Calculated properties

At the r2SCAN level, InCu3 (space group P63/mmc) shows a heat of formation of -0.01 eV/atom.
According to r2SCAN, Pt9Sc8Ca2 (space group R-3m) has a heat of formation of -1.23 eV/atom.
At the r2SCAN+rVV10 level, Ba7B30 (space group P4/mmm) shows a heat of formation of -0.45 eV/atom.
At the HSEsol level, Mg8PbAg16Ge7Se32 (space group P-4) shows a heat of formation of -0.55 eV/atom.
At the r2SCAN+rVV10 level, As4O6 (space group I-43m) shows a heat of formation of -1.21 eV/atom. Experimentally, As2O3 (claudetite, P21/c) has a formation enthalpy of -156.2 kcal/mol (single crystal, 298 K).
At the r2SCAN level, Ag2Pt3 (space group Cmc21) shows a heat of formation of -0.03 eV/atom.
At the r2SCAN level, V2Ti2ThLa3O12 (space group P1) shows a heat of formation of -3.43 eV/atom.
According to r2SCAN+rVV10, Al5LiAs4Se2 (space group Pmc21) has a heat of formation of -0.81 eV/atom.
At the r2SCAN level, PtSrO3 (space group P63cm) shows a heat of formation of -1.71 eV/atom.
According to r2SCAN+rVV10, TlHo2As3O12 (space group Fddd) has a heat of formation of -2.19 eV/atom.
According to r2SCAN, AuBe5-type Ni5Zr has a heat of formation of -0.30 eV/atom. Experimentally, Ni5Zr (F-43m) has a formation enthalpy of -210 kJ/mol, or -0.362 eV per atom.
At the r2SCAN level, Si4O8Se (space group P1) shows a heat of formation of -2.77 eV/atom.
According to r2SCAN+rVV10, Ag6BiO11C (space group Imm2) has a heat of formation of -0.53 eV/atom.
At the r2SCAN+rVV10 level, Re3Si4Te3 (space group Im-3m) shows a heat of formation of 0.06 eV/atom.
At the r2SCAN level, Pd12P11S13 (space group P1) shows a heat of formation of -0.47 eV/atom.
According to r2SCAN, InGeF7 (space group P-1) has a heat of formation of -2.69 eV/atom.
At the r2SCAN+rVV10 level, NbBa2As3 (space group Pnma) (no spin) shows a heat of formation of -1.11 eV/atom.
According to r2SCAN+rVV10, AgMgBeAlTe4 (space group I-4) has a heat of formation of -0.56 eV/atom.
According to r2SCAN, Sn2Sm2O7 (space group Fd-3m) has a heat of formation of -2.83 eV/atom. Experiment gives Sn2Sm2O7 (Fd-3m) a formation enthalpy of -3059 kJ/mol (drop solution calorimetry with the oxides' enthalpies).
At the r2SCAN+U level, VCuO4 (space group Imma) shows a heat of formation of -1.57 eV/atom.
According to r2SCAN, AlGaMo (space group P3212) has a heat of formation of -0.15 eV/atom.
At the r2SCAN level, YbBe2N2 (space group I4/mcm) shows a heat of formation of -1.26 eV/atom.
At the r2SCAN level, Rh7W (space group Fm-3m) shows a heat of formation of -0.11 eV/atom.
According to r2SCAN, Ni4ErB (space group P6/mmm) has a heat of formation of -0.50 eV/atom.